Computed values

Q: What does PBEsol give for KCa4Sb3 (potassium calcium antimonide) [P4/mmm, tetragonal]?
A: The volume is 38.3 Å³/atom.

Q: What does PBEsol+D3 give for Al2NP [Pmn2_1, orthorhombic] (at a pressure of 6 GPa)?
A: The volume is 13.9 Å³/atom.

Q: What does r2SCAN+rVV10 give for GeP4Si2 [Imma, orthorhombic]?
A: The volume is 17.6 Å³/atom.

Q: What does SevenNet-0+D3(BJ) (machine-learned potential) give for InAlO3 (indium aluminum oxide) [R3m, rhombohedral] (-1.2% isotropic strain within the (11-20) plane)?
A: The volume is 10.9 Å³/atom.

Task: estimate the MACE-MPA-0 (machine-learned potential) result for BaBi2Ca2OSr [I4mm, tetragonal].
Answer: volume 30.6 Å³/atom

Task: estimate the r2SCAN+SOC result for HfNb2TiN2 [Pm].
Answer: volume 13.6 Å³/atom

Q: What does HSE06 give for In2Ge2O7 [P21/c]?
A: The volume is 12.9 Å³/atom.
In experiments on In2Ge2O7 (C2/m), the volume is 12.54 Å³/atom (diffraction).

Q: What does PBEsol give for Sn3Pb2Si3 (tin lead silicide) [P3m1, trigonal] (+0.5% isotropic strain within the (10-10) plane)?
A: The volume is 30.3 Å³/atom.

Q: What does PET-MAD-S 1.6+D3(BJ) (machine-learned potential) give for In4N3P [Cm]?
A: The volume is 17.5 Å³/atom.

Q: What does r2SCAN give for HfK2O6Te [Fm-3m, cubic] (uniaxial [001] strain of +1.2%)?
A: The volume is 12.9 Å³/atom.

Q: What does PBEsol give for ScZrZn2 intermetallic [Fm-3m, cubic]?
A: The volume is 17.9 Å³/atom.

Q: What does PBEsol give for HfPdZn2 intermetallic [F-43m, cubic]?
A: The volume is 15.5 Å³/atom.

Q: What does MS-B86bl give for FeCuS (iron copper sulfide) [P4/nmm, tetragonal]?
A: The volume is 13.5 Å³/atom.

Q: What does r2SCAN+D3(BJ) give for Ge2S3Se [P1, triclinic]?
A: The volume is 26.8 Å³/atom.

Q: What does HSE06 give for BC2Mg2 [I4/mmm, tetragonal]?
A: The volume is 11.5 Å³/atom.

Task: estimate the HSE06 result for Pd3HfSe5 (palladium hafnium selenide) [R3, rhombohedral].
Answer: volume 19.6 Å³/atom

Q: What does PET-OMat-S (machine-learned potential) give for Cd5Se3Te2 [Immm, orthorhombic]?
A: The volume is 25.8 Å³/atom.

Q: What does HSE06 give for Na2TiCrTe4 (sodium titanium chromium telluride) [P2/m, monoclinic]?
A: The volume is 27.0 Å³/atom.

Task: estimate the LDA result for AlC2SbZr4 [P-6m2, hexagonal].
Answer: volume 17.0 Å³/atom

Q: What does r2SCAN+rVV10+SOC give for Pb2SSe2Zn [P3m1, trigonal]?
A: The volume is 30.3 Å³/atom.

Q: What does HISS give for BaSrMgSb2 (barium strontium magnesium antimonide) [Cmc2_1, orthorhombic]?
A: The volume is 35.9 Å³/atom.

Task: estimate the PBEsol result for MnFe intermetallic [Pmmn, orthorhombic].
Answer: volume 10.0 Å³/atom

Task: estimate the PBEsol result for cadmium selenide (CdSe) [P3_121, trigonal].
Answer: volume 24.9 Å³/atom
Experimentally, CdSe (P63mc) has a volume of 28.05 Å³/atom (diffraction).

Task: estimate the HSE06 result for wolframite InTaO4 [P2/c] (-1% biaxial strain in the (001) plane).
Answer: volume 11.9 Å³/atom
When unstrained InTaO4 (P2/c) is measured, the volume is 11.98 Å³/atom (diffraction).